Calculated properties

Experiment gives InSb2Se4Br (C2/m) a volume of 27.35 Å³/atom (293 K, diffraction). We ran r2SCAN0 on InSb2Se4Br (C2/m) and found that its average volume per atom is 28.6 A^3/atom. When CsH (Fm-3m) is measured, the formation enthalpy is -13.48 kcal/mol (298 K, dissociation pressure). We ran PET-OMATPES (a learned potential that was trained on r2SCAN), at its own relaxed structure and not DFT's on rocksalt cesium hydride and found that its formation enthalpy is -0.27 eV atom⁻¹. We ran hybrid DFT (HSE06) on cubic strontium fluoride (based on the r2SCAN crystal structure) and found that its theoretical band gap E_g is 9.00 eV. We ran r2SCANh on Sr(N3)2 (Fddd) (remark: of the electrons alone, at long wavelengths) and found that its refractive index n is 1.67 and its double refraction is 0.350. We ran HSEsol on barium hexaboride (Pm-3m) and found that its theoretical band gap E_g is 0.28 eV. We ran r2SCAN0 on ZnLi2Ge (F-43m) and found that its theoretical band gap E_g is 1.12 eV. When cubic triniobium tin is calculated with optB88-vdW, the net magnetization is 0.00 Bohr magnetons per atom. Experiment gives Na2MoO4 (Fd-3m) a volume of 13.50 Å³/atom (298 K, diffraction). When alpha-sodium molybdate is calculated with revPBE, the average volume per atom is 14.7 A^3/atom.